Calculated properties

According to DFT (PBEsol), CaNa4Sb2 (space group R-3m) has an electron band mass of 0.09 m₀. According to r2SCAN meta-GGA, rhombohedral TaBiBa2O6 (-2% isotropic strain within the (10-10) plane) (remark: without LO-TO splitting) has a highest-frequency Γ mode without LO–TO splitting of 787 1/cm. At the r2SCAN meta-GGA level, ZnZr3N4 (space group I4/mmm) shows a theoretical bandgap of 0.00 eV. According to DFT (PBEsol), ordered PbHf0.5Zr0.5O3 (space group R3) (remark: doubtful: the cell may not be fully relaxed) has an ε∞ (isotropic average) of 5.162. At the SevenNet-0 (machine-learned potential) level, MgSb2O6 (space group P-31m) (remark: without LO-TO splitting) shows a highest-frequency Γ mode without LO–TO splitting of 625 1/cm. At the DFT-LDA level, RuTaP (space group F-43m) shows a volume of 15.9 Å^3/atom. According to DFT (PBEsol), MgCdGe2BiAs3 (space group P1) has a formation energy referenced to the I-4 phases of MgCdGe2As4 and MgCdGe2Bi4 of 15.34 meV atom⁻¹. At the optB86b-vdW level, Nb5C2N3 (space group P-6m2) shows a volume of 11.2 Å^3/atom. According to PET-OMAD-S+D3(BJ) (machine-learned potential), AlIn2P2As (space group I-4m2) (+0.8% isotropic strain within the (001) plane) (remark: without LO-TO splitting) has a highest-frequency Γ mode without LO–TO splitting of 408 1/cm. At the r2SCAN+D3(BJ) level, Ca4AsTe2Cl (space group I4/mmm) shows a formation energy from the elements of -1.93 eV per atom. At the r2SCAN meta-GGA level, ZrMg3 (space group P-6m2) shows a density of states N(E) averaged over approximately EF ± 0.2 eV of 0.586 states/eV per atom, an average Fermi velocity of 4.434 10⁵ m/s, a polarization-averaged intraband plasma energy of 4.746 eV, an ωp (basal plane) of 5.117 eV, an intraband plasma energy for polarisation parallel to the c axis of 3.899 eV and a direction-averaged ρλ of 13.38 10⁻¹⁶ Ω m². At the HSE12s+SOC level, CuAuSrSi2 (space group I-4m2) shows a theoretical bandgap of 0.00 eV. According to r2SCAN meta-GGA, Ag4S3O3 (space group P1) ((100) biaxial strain, ε∥ = +2%, ε⊥ = 0) has a mean nearest-neighbor separation of 2.123 Å, a shortest Ag nearest-neighbour distance of 1.997 Å and a longest Ag–X distance (X = first-shell neighbor) of 2.371 Å. At the PBEsol+DMFT level, V3Ta2MoC6 (space group P4mm) shows a largest local d moment surviving at long times in the paramagnet of 0.181 Bohr magnetons, a highest instantaneous on-site magnetic moment of the d electrons of 1.777 Bohr magnetons and a mass enhancement m*/m of 1.189. According to DFT (PBEsol), AuGe (space group P63/mmc) has a lowest q = 0 optical phonon frequency ν_opt (minus sign if imaginary) of 42.39 1/cm, a ρab (phonon-limited, 300 K) of 20.40 μΩ·cm, a phonon-limited resistivity along the c axis at 300 K of 26.33 μΩ·cm, an electron-phonon coupling strength λ of 0.963 and an electron mean free path at 300 K of 4.775 nm. According to PET-OMAD-S (machine-learned potential), NiCuAg8 (space group Cmmm) (+1.5% isotropic strain within the (001) plane) has a lowest q = 0 optical phonon frequency ν_opt (minus sign if imaginary) of 64.37 1/cm. According to HSE06 hybrid DFT, ordered Ta0.25Nb0.75NiGa (space group P-43m) has a volume of 15.4 Å^3/atom. According to PET-OMat-S (machine-learned potential), Co4AlSi3 (space group Im-3m) has a polycrystalline transverse sound velocity of 3.083 km s⁻¹ and a Debye temperature derived from elastic moduli of 465.0 K. At the MACE-MPA-0 (machine-learned potential) level, AlTi3 (space group Fmmm) shows a volume of 16.7 Å^3/atom. In experiments on AlTi3 (P63/mmc), the volume is 16.72 Å³/atom (300 K, diffraction). According to r2SCAN meta-GGA, Al8YSr3 (space group P3m1) has a density of states N(E) averaged over approximately EF ± 0.4 eV of 0.506 states/eV per atom. According to SCAN, Cs2SeN2 (space group R-3m) has an electron band mass of 1.11 m₀. According to r2SCANh, ordered Cd0.8Hg0.2Se0.2Te0.8 (space group R3m) has a theoretical bandgap of 0.87 eV. At the HSE06 hybrid DFT level, Ta2O5 (space group Cmmm) (+1.6% isotropic strain within the (010) plane) shows a theoretical direct gap Eg,dir of 3.989 eV. When unstrained Ta2O5 (Amm2) is measured, the band gap is 4.0 eV (powder, diffuse reflectance). At the r2SCAN meta-GGA level, LuCaNaH6 (space group P-6) shows an electron band mass of 1.03 m₀. At the DFT (PBEsol) level, CuCsF5 (space group Immm) (remark: without LO-TO splitting) shows a highest-frequency Γ mode without LO–TO splitting of 639 1/cm. According to HSE06 hybrid DFT, PdSrCl6 (space group R-3) has a theoretical bandgap of 2.49 eV. At the HSE06 hybrid DFT level, Zn3HgCd2Te6 (space group P3m1) shows a theoretical direct gap Eg,dir of 1.236 eV. According to WC, GaCu4Hf (space group F-43m) has a density of states N(E) averaged over approximately EF ± 0.2 eV of 0.577 states/eV per atom. According to r2SCAN meta-GGA, chalcopyrite CuAlSe2 (space group I-42d) (+2.25% uniaxial strain along [110]) (remark: without LO-TO splitting) has a highest-frequency Γ mode without LO–TO splitting of 360 1/cm. At the rev-vdW-DF2 level, LaHf2Zn3In6 (space group C2/m) shows a volume of 21.4 Å^3/atom. According to HSE06 hybrid DFT, NbFePt2 (space group P4/mmm) (on the lattice of NbZnPt2) has a lowest q = 0 optical phonon frequency ν_opt (minus sign if imaginary) of 87.73 1/cm. According to DFT (PBEsol), Bi3Ga2In (space group I-4m2) has an elastic stiffness coefficient c33 of 55.52 GPa, an elastic stiffness coefficient c44 of 22.54 GPa, a Voigt-Reuss-Hill Poisson ratio ν_VRH of 0.309, a longitudinal sound velocity vl (polycrystalline) of 2.945 km s⁻¹, a polycrystalline transverse sound velocity of 1.548 km s⁻¹ and a Debye temperature derived from elastic moduli of 159.5 K.